cubic BaIn (space group Pm-3m) was studied in r2SCAN, where its volume equals 39 Å³/atom.

Within r2SCAN, tetragonal BaSc₂Cu₃ (space group I4/mmm) is found to have a calculated band gap of 0.0 eV.

Li4TeI2 (space group R-3m) was studied in r2SCAN+rVV10, where its static dielectric constant equals 6.

Within B3LYP-D3(BJ), BMe2Cl, 300 °C is found to have a reaction energy on oxide of -0.49 eV.

The (101) surface of LaThAu (space group Pnma) was studied in r2SCAN+rVV10, where its surface energy equals 1.1 J/m2.

tetragonal Sr₃Be₄N₄Te (space group I4/mcm) was studied in DD-r2SCANH with spin-orbit coupling, where its calculated band gap equals 2.5 eV.

eulytite (Bi₄Si₃O₁₂) was studied in r2SCAN, where its volume equals 14 Å³/atom. As measured, it has a volume of 14.38 Å³/atom (diffraction).

Within r2SCAN, monoclinic RbBa₃(N₃)Te₃ (space group P2/m) is found to have a formation energy of -1.3 eV/atom.